Computed values

compound & space group & system & method & calculated energy gap [eV] & observed \\
\hline
MgCu$_{2}$ & I4/mmm, No. 139 & [100] axis strained by +3%, remaining dimensions unchanged & PBE+D3(BJ) & 0.00 & unstrained MgCu2 (Fd-3m): band gap 0 eV (a metal, no gap) \\
germanium selenide & - & two-dimensional crystal & HSE06 & 1.56 & - \\
RuTl$_{3}$ & P4$_{2}$/mnm, No. 136 & - & HSE06@PBE & 0.39 & - \\
Pd$_{5}$InAs & P4/mmm, No. 123 & (001) in-plane biaxial strain of -1.5% & LDA & 0.00 & - \\